crystal & symmetry & system & method & result & expt. \\
\hline
K2AuP & Cmcm & - & r2SCAN & net moment 0.00 μB per atom & - \\
CaSiN$_{2}$ (calcium silicon nitride) & I-42d, No. 122 & - & r2SCAN & volume 12.0 Å³ per atom & CaSiN2 (Pbca): volume = 12.11 Å³/atom (150 K, diffraction) \\
SnZrGe$_{2}$Se$_{6}$ & P312, No. 149 & - & r2SCAN+rVV10 & density 5.15 g/cm³; energy above competing phases 41 meV/atom; cohesive energy 4.04 eV/atom & - \\
AlGeAs & Imm2 & - & r2SCAN+rVV10 & shear modulus 46 GPa; Young's modulus 114 GPa & - \\
CuLiSb & P-6m2, No. 187 & - & r2SCAN & net moment 0.00 μB per atom & - \\
Ga3AlP4 & P-43m & - & HSE06 & theoretical least direct gap 2.31 eV & - \\
Al$_{4}$As$_{2}$S$_{3}$ & Cmc2$_{1}$, No. 36 & - & HSE06 & theoretical least direct gap 3.80 eV & - \\
InNiCs$_{2}$O$_{4}$ & Cmc2$_{1}$, No. 36 & - & r2SCAN+U & volume 20.7 Å³ per atom & - \\
Sr$_{4}$Ge$_{3}$N$_{2}$ & P2$_{1}$/m, No. 11 & - & r2SCAN+rVV10 & ratio of the highest to the middle plasma frequency 6.6 & - \\
Ti$_{3}$N(11-22) surface & P6$_{3}$22, No. 182 & - & r2SCAN & surface energy 2.49 J/m² & - \\
Mg$_{2}$SrN$_{2}$ & P-3m1, No. 164 & gap: HSE06, wavelength: 197, period: 100, width: 30, height: 150 & r2SCAN with the gap of HSE06, with independent particles & film's refractive index n at 197 nm 2.33; film's extinction coefficient k at 197 nm 1.18 & - \\
In$_{6}$Cu$_{3}$TlSiTe$_{13}$ & P1, No. 1 & - & r2SCAN+rVV10 & density 5.83 g/cm³; energy above competing phases 32 meV/atom; cohesive energy 3.15 eV/atom & - \\
C15 Co$_{2}$Hf & - & - & r2SCAN, Reuss's bound at 300 K & Reuss bulk modulus at 300 K by r2SCAN 176.3 GPa & bulk modulus = 167 GPa \\
VO & Pmmn & - & r2SCAN & net moment 0.00 μB per atom & - \\
Ag2CdSiTe4 & I-4 & temperature: 300, mass of: Cd, mass: 200.6 & Boltzmann equation in r2SCAN, with Cd's mass set to 200.6 & share of the lattice thermal conductivity that is tunnelling between modes at 300 K by the Boltzmann equation in r2SCAN, with one element's mass changed 8.76 %; share of the heat-carrying phonons' scattering that is by four-phonon collisions at 300 K by the Boltzmann equation in r2SCAN, with one element's mass changed 27.4 %; free path beyond which half of the heat is carried at 300 K by the Boltzmann equation in r2SCAN, with one element's mass changed 69.6 nm; lattice thermal conductivity along a at 300 K by the Boltzmann equation in r2SCAN, with one element's mass changed 0.95 W/(m K); lattice thermal conductivity along b at 300 K by the Boltzmann equation in r2SCAN, with one element's mass changed 0.95 W/(m K); lattice thermal conductivity along c at 300 K by the Boltzmann equation in r2SCAN, with one element's mass changed 1.01 W/(m K) & - \\
Ca11Si6C6 & P21/c & - & HSE06 & net moment 0.00 μB per atom & - \\